Simulation summary

Compound & Space group & Case & Theory & Remark & Result & measured \\
\hline
Sr$_2$Zn$_3$Al$_5$ & P$\bar{4}$m2, tetragonal & - & HISS & - & theoretical band-gap energy 0.00 eV & - \\
ordered Mg$_{0.75}$Zn$_{0.25}$S & R3m, rhombohedral & - & MS1 & - & theoretical lowest direct bandgap 3.288 eV & - \\
Cd$_2$HfSnO$_6$ & R3, rhombohedral & - & r²SCAN & - & length of lattice vector a 5.535 Å; c-axis lattice parameter 14.21 Å; mass per unit volume 8.167 g/cm3; mean NN distance 2.085 Å; shortest Cd–neighbor distance in the first coordination shell 2.214 Å; longest Cd–X distance (X = first-shell neighbor) 2.222 Å & - \\
HfZrRuZn & I4/mmm & - & PET-MAD-S 1.6 (machine-learned potential) & without LO-TO splitting & top zone-centre optical mode 207 cm-1 & - \\
AuBiS2 & R-3m & - & PET-OMAD-S (machine-learned potential) & - & modulus of rigidity (Hill average) 7.08 GPa; Hill Young's modulus E$_H$ 20.27 GPa; elastic stiffness coefficient c$_{11}$ 49.31 GPa; elastic stiffness coefficient c$_{12}$ 33.57 GPa; elastic stiffness coefficient c$_{13}$ 55.06 GPa; elastic stiffness coefficient c$_{33}$ 154.5 GPa & - \\
ZrNiZnAl & P-6m2 & - & r²SCAN & - & ab-plane electron-phonon resistivity at 300 K 33.75 μΩ·cm; ρ$_{ph}$(300 K) along c 46.81 μΩ·cm; λ 0.263; electron MFP at 300 K 8.049 nm & - \\
SrLaAg2Si2 & P-3m1 & - & SevenNet-l3i5 (machine-learned potential) & - & elastic stiffness coefficient c$_{44}$ 24.79 GPa; ν (Hill average) 0.313; longitudinal sound velocity v$_l$ (polycrystalline) 3.868 km s⁻¹; v$_t$ (polycrystal) 2.019 km s⁻¹; θ$_D$ from the mean sound velocity 231.4 K & - \\
Sc3SnO & Pm-3m & - & DFT-LDA & - & bulk modulus B$_0$ 118 GPa & - \\
BaTa$_2$O$_6$ & P$\bar{3}$1m, trigonal & +1.5% biaxial strain in the (11-20) plane & GGA-PBEsol & - & lowest optical phonon frequency at Γ (imaginary shown as negative) 21.56 cm-1; mean electronic dielectric constant ε$_∞$ 3.978; directionally averaged long-wavelength refractive index 1.995 & - \\
quartz (SiO$_2$) & P3$_2$21, trigonal & +1% uniaxial strain along [0001] & r²SCAN & - & cell volume per atom 12.7 A^3/atom & unstrained SiO2 (P3221): volume = 12.58 Å³/atom (298 K, diffraction) \\
TlHgFCl$_2$ & P2$_1$/m, monoclinic & - & rVV10 & - & m$_h$* (harmonic average over directions) 1.442 m0 & - \\
Co$_2$Fe$_3$ & C2/m, monoclinic & +1.2% biaxial strain in the (001) plane & optB88-vdW & - & DOS within ~0.2 eV of E$_F$ 0.837 states/eV per atom; spin polarization near the Fermi level -61.42 %; largest single-site spin moment (m$_{max}$) 2.563 μB & - \\